Within rVV10, Hf3Pt2SSe9 [P3m1] (+1% uniaxial strain along [1-100], other dimensions held) is found to have a strain energy of 0.933 meV/atom and a σ (uniaxial, tension positive) of 1.222 GPa. Experiment gives Ni3Co (Fm-3m) an ordered moment of 1.9 μB (for Co, neutron diffraction). L12 Ni3Co [Pm-3m] was studied in WC, where its mean density of states in a window of roughly ±0.2 eV centred on EF equals 1.524 states/eV per atom, its Fermi-surface average of vF equals 2.208 10⁵ m/s, its spin polarisation near the Fermi level equals -79.91 % and its highest spin magnetic moment among all atomic sites equals 1.778 μB. ordered HgS0.8Te0.2 [R3m] was studied in PBEsol (remark: without LO-TO splitting), where its maximum zone-center phonon frequency (no LO-TO splitting) equals 277 cm-1. Within PBEsol, Al3NPAs [Imm2] (remark: without LO-TO splitting) is found to have a maximum zone-center phonon frequency (no LO-TO splitting) of 508 cm-1. Within r2SCAN, VNiPt2 [P4/mmm] is found to have a crystallographic density Dx of 15.23 g cm⁻³, a nearest-neighbor distance averaged over all atoms of 2.663 Å, a cell length a of 3.845 Å, a lattice constant c of 3.685 Å and an average of the 12 shortest interatomic distances from the Ni site of 2.682 Å. Within rVV10, YHSe2 [Pmn21] is found to have a conduction-band effective mass of 0.89 m_e. LaCoH6 [R-3m] was studied in BLYP, where its volume per atom equals 9.0 Å3/atom. Ti2VMo2 [R-3m] was studied in PBEsol (remark: without LO-TO splitting), where its maximum zone-center phonon frequency (no LO-TO splitting) equals 269 cm-1. Nb3Ru [Fm-3m] (at 5 gigapascals) was studied in r2SCAN, where its lowest zone-center optical phonon frequency (negative if imaginary) equals 203.1 cm-1. Within DSH, SrCdBiF [P4/nmm] (+2% [110] uniaxial strain) is found to have a calculated Eg (direct) of 1.051 eV. In experiments on Mg3NSb (Pm-3m), the smallest direct gap is 1.3 eV (film, 295 K, optical absorption onset). Mg3NSb [Pm-3m] was studied in HSE06, where its calculated energy band gap equals 1.40 eV. Within r2SCAN+D3(BJ)-ATM, C15 TaV2 [Fd-3m] is found to have a mean density of states in a window of roughly ±0.2 eV centred on EF of 1.540 states/eV per atom. BClBrI [P21/m] (at 3 gigapascals) was studied in HSE06+BSE, where its Eb^exc of the direct-exciton ground state equals 1.443 eV, its excitation energy of the lowest-lying bright excitonic state equals 3.490 eV and its refractive index n at 589 nm with electron-hole interaction equals 2.150. MnPd2O6 [P-31m] was studied in PBEsol, where its conduction-band effective mass equals 0.75 m_e. Na2Ge2O5 [C2/m] was studied in PBE0, where its calculated energy band gap equals 4.62 eV. Within PBEsol, ScIrZn2 [I4/mmm] is found to have a lowest zone-center optical phonon frequency (negative if imaginary) of 128.7 cm-1, a ρph(300 K) in the ab plane of 16.38 μΩ·cm, a phonon contribution to the c-axis resistivity at 300 K of 22.59 μΩ·cm, an electron-phonon interaction constant lambda of 0.400 and an electron mean free path at 300 K of 7.758 nm. Within r2SCAN, Pt3Au6ZnHg2 [Cmm2] (+2% biaxial strain in the (100) plane) is found to have a mean density of states in a window of roughly ±0.4 eV centred on EF of 0.305 states/eV per atom, a strain energy of 3.716 meV/atom and a direction-averaged in-plane stress σip (positive for tension) of 1.708 GPa. Within LDA, K2Ag2TiS4 [C222] is found to have a volume per atom of 23.0 Å3/atom. CuAl2-type Zr2Ni (+0.75% [110] uniaxial strain) was studied in r2SCAN (remark: without LO-TO splitting), where its maximum zone-center phonon frequency (no LO-TO splitting) equals 208 cm-1. Within rev-vdW-DF2, YTi2N3 [I4/mmm] is found to have a formation energy of -1.74 eV per atom. Within LDA, BaMgS2O8 [R-3] (+2.4% (10-10) biaxial strain, out-of-plane dimension fixed) is found to have a calculated energy band gap of 5.73 eV. Within PET-OMAD-S (machine-learned potential), TiRhPtAu [Pmmm] (constrained to the ZrRhPtAu lattice) is found to have a lowest zone-center optical phonon frequency (negative if imaginary) of 46.21 cm-1. Within HSE06, InFeBr6 [P-1] is found to have a calculated energy band gap of 1.75 eV. Ag3AuInSn [P3m1] was studied in HSE06, where its calculated energy band gap equals 0.00 eV. Li2CaOTe [P4/mmm] (constrained to the Li2CaOSe lattice) was studied in LDA (VWN), where its calculated Eg (direct) equals 1.641 eV. Within HSEsol+SOC, Ta2NbRu [P4/mmm] is found to have a volume per atom of 16.2 Å3/atom. Rh4Ni [I4/m] was studied in MACE-MPA-0 (machine-learned potential), where its single-crystal elastic constant C44 equals 154.3 GPa, its Poisson's ratio (Voigt–Reuss–Hill average) equals 0.300, its longitudinal wave velocity of the polycrystalline aggregate equals 6.128 km s⁻¹, its shear sound speed (polycrystalline) equals 3.272 km s⁻¹ and its θD from elastic constants equals 455.4 K. Within HSE06, ScIn3AlN5 [R3m] (+1% uniaxial strain along [1-100]) is found to have a volume per atom of 14.3 Å3/atom. Co2NiGe2 [R3m] (at 4 GPa) was studied in AM05, where its volume per atom equals 11.4 Å3/atom. Within PET-OMAD-S (machine-learned potential), MgLu2HfO6 [R-3] is found to have a single-crystal elastic constant C44 of 73.22 GPa, a Poisson's ratio (Voigt–Reuss–Hill average) of 0.228, a longitudinal wave velocity of the polycrystalline aggregate of 5.288 km s⁻¹, a shear sound speed (polycrystalline) of 3.138 km s⁻¹ and a θD from elastic constants of 444.8 K. Within PET-OMat-S (machine-learned potential), In3GaPSb3 [R3m] (remark: without LO-TO splitting) is found to have a maximum zone-center phonon frequency (no LO-TO splitting) of 286 cm-1. Within r2SCAN, ScAl2Si [I-4m2] is found to have a mean density of states in a window of roughly ±0.2 eV centred on EF of 0.322 states/eV per atom, a Fermi-surface average of vF of 6.743 10⁵ m/s, a free-carrier plasma energy averaged over all directions of 5.120 eV, a free-carrier plasma energy in the ab plane of 5.164 eV, an intraband plasma frequency ωp (E ∥ c) of 5.032 eV and a ρ × λ (directional average) of 14.31 10⁻¹⁶ Ω m².